Ti2Ta2C3O in R-3m, #166 | DFT (r2SCAN) | compression modulus 278 GPa
chalcopyrite BeGeAs2, temperature: 300 | hybrid DFT (HSE06) | component of the lattice thermal conductivity tensor along c at 300 K (DFT-HSE06, BTE) 48.48 W m⁻¹ K⁻¹
GaGe in F-43m, #216 | DFT (r2SCAN) | volumetric mass density 5.08 g cm⁻³ | formation energy with respect to competing phases 179 meV/atom | cohesive energy (E_coh) 3.18 eV/atom | density of states at the Fermi level 0.56 per eV per atom
Cu2SiO3 in Cmc2_1, #36 | hybrid DFT (HSE06) | theoretical energy gap 2.92 eV
CoSnTa2O8 in C2/c, #15 | r²SCAN+U, with HSE06's ε∞ | static k value 17.3
Ca6LaPt3 in P6_3mc, #186 | r²SCAN, for the best-conducting or the mean polarisation (remark: above a zero of ε1 at 0.32 eV that is too damped to count) | lowest plasmon energy ħω_p (highest-conductivity or averaged polarization) 10.36 eV
CaMg2(CO3)3 in Cc, #9 | DFT (r2SCAN) | compression modulus 79 GPa
CsCdSb in P4/nmm, #129 | DFT (r2SCAN) | volumetric mass density 5.47 g cm⁻³ | formation energy with respect to competing phases -68 meV/atom | cohesive energy (E_coh) 1.96 eV/atom | density of states at the Fermi level 0.10 per eV per atom
Li4Ir in I4/m | DFT (PBEsol) | shear modulus of elasticity 13 GPa | Young's modulus E 36 GPa
Cs2ZnSF2 in Pnma | hybrid DFT (HSE06) | theoretical energy gap 4.16 eV
(130)-oriented CaPdO3 surface in Cmcm, #63 | r²SCAN+rVV10 | ionisation energy 4.57 eV
ZnAl3ZrN5 in R3m, #160 | DFT (r2SCAN) | shear modulus of elasticity 121 GPa | Young's modulus E 302 GPa
Tl3InTeSe3 in Cm, temperature: 300 | Boltzmann equation in r²SCAN+rVV10 | ⟨Γ/ω⟩ (phonon BTE, r2SCAN, 300 K) 10.39 %
FeCoBe2 in Fm-3m, #225, nonmagnetic calculation | DFT (r2SCAN) | formation energy from the elements 0.07 eV/atom
Ca3Zn3Sb4 in I-43d | DFT (r2SCAN) | formation energy from the elements -0.70 eV/atom
MgZn4Be3Te8 in P-4 | r²SCAN with the gap of HSE06, with independent particles | maximum refractive index over all polarization directions at a wavelength of 633 nm 2.80
wayneburnhamite (Ca2Pb3Si3O11) | DFT (r2SCAN) | formation energy from the elements -2.64 eV/atom
Pb2ZrTiO6 in Amm2 | DFT (r2SCAN) | r2SCAN-calculated ε_inf 5.79 [observed: PbZr0.5Ti0.5O3 (perovskite, P4mm): electronic permittivity 5.64 (film, spectroscopic ellipsometry)]
In3AlP4 in P-43m | DFT (r2SCAN) | volume per atom 24.3 Å³/atom
Ca2LuS3 in P-3m1, #164 | r²SCAN, from the optical spectrum | conduction-electron plasma energy 3.59 eV
(NO)(BF3)(B2F7) in P1, #1 | r²SCAN+rVV10 | volumetric mass density 2.33 g cm⁻³ | formation energy with respect to competing phases 4 meV/atom | cohesive energy (E_coh) 4.93 eV/atom
pyrite-type magnesium peroxide | hybrid DFT (HSE06) | theoretical lowest direct bandgap 6.69 eV | volumetric mass density 3.31 g cm⁻³ | formation energy with respect to competing phases 143 meV/atom [observed: density 3.3 g/cm³; MgO2 (Pa-3): optical gap 4.41 eV (nanostructure, UV-Vis absorption)]
CuGaSi2As4 in I-4, #82 | HSE06 with spin-orbit coupling where it matters, at 300 K | density of states effective mass for electrons mde with the HSE06 hybrid functional 0.28 m_e
LiCu2Al in Fm-3m | DFT (r2SCAN) | shear modulus of elasticity 49 GPa | Young's modulus E 127 GPa